Simulation summary

LAK predicts that Cs₃Na₂SiP₃ in Cmce, #64 has a volume of 29.8 Å³/atom. DFT-r2SCAN gives Mn₂Fe in I4/mmm, #139 a volume of 13.0 Å³/atom. DFT-r2SCAN gives Sr₃Al₂N₄ in Pnma, #62 a volume of 15.6 Å³/atom. r2SCAN+rVV10 gives ordered Hg₀.₆Cd₀.₄Te in C2, #5 a volume of 34.7 Å³/atom. r2SCAN+U gives La4Cu3MoO12 in P21/m a volume of 14.9 Å³/atom. Experiment gives La4Cu3MoO12 (Pm) a volume of 14.90 Å³/atom (153 K, diffraction). r2SCAN+rVV10 gives SnMo3SiN5 in P-1 a volume of 13.0 Å³/atom. r2SCAN+rVV10 predicts that Cu(SCN)2 in P-1 has a volume of 16.6 Å³/atom. As measured, it has a volume of 17.25 Å³/atom (300 K, diffraction). r2SCAN+rVV10 gives CuCo₂Se₃ in P2₁/m, #11 a volume of 16.4 Å³/atom. DFT-r2SCAN predicts that MnAuSi₂ in P4/mmm, #123 has a volume of 14.0 Å³/atom. DFT-r2SCAN predicts that Sc₂Ir₅AlB₂ in P4/mbm, #127 has a volume of 13.2 Å³/atom. DFT-r2SCAN predicts that FeCoGe₂ in R3m, #160 has a volume of 15.9 Å³/atom. DFT-r2SCAN predicts that Si₃BN₅ in P6̄, #174 has a volume of 9.6 Å³/atom.